First-principles data

In experiments on Ga2O3 (C2/m), the smallest direct gap is 4.9 eV (β, ARPES). Within HSE06, β-Ga2O3 [C2/m] is found to have a computed Eg^dir of 4.452 eV. In experiments on Sb2Se3 (Pnma), the band gap is 1.2 eV (orthorhombic, 0 K, approximate). Within r2SCAN+rVV10, Sb2Se3 [#62] is found to have a computed band-gap energy of 0.9 eV. Within LDA, C replacing N (CN) (site 1 of 5) in YSc3AlN5 [#160] (site fraction 1/15) (remark: doubtful: the moment doesn't fit the electron count, so bands are partly filled on this k-mesh) is found to have a total spin magnetic moment of the cell of 0.686 μB and a largest on-site spin moment of 0.256 μB. A (11-20)-oriented surface of ordered Sc0.5Ga0.5N [#156] (10.2 Å slab) was studied in HSE06, where its computed band-gap energy equals 2.9 eV. Within PBE, neutral interstitial O (O_i) in ordered LiTa0.5Nb0.5O3 [#146] (periodic cell with 40 atoms) is found to have a maximum host-atom displacement of 0.767 Å. Within PBEsol, a (100)-oriented surface of ordered TiSi0.5Ge0.5 [#12] (4.3 Å slab) is found to have a surface energy σ of 1.1 J/m^2. Within r2SCAN, Re2AlB2 [#65] is found to have a density of electronic states g(E) within roughly 0.2 eV on either side of the Fermi level of 0.274 states/eV per atom. Experimentally, InSe (layered, R3m) has an electron affinity of 4.45 eV (few layers). Within PBE+D3(BJ), a two-dimensional (2D) nanosheet of β-InSe (2L) is found to have an EA of 4.5 eV.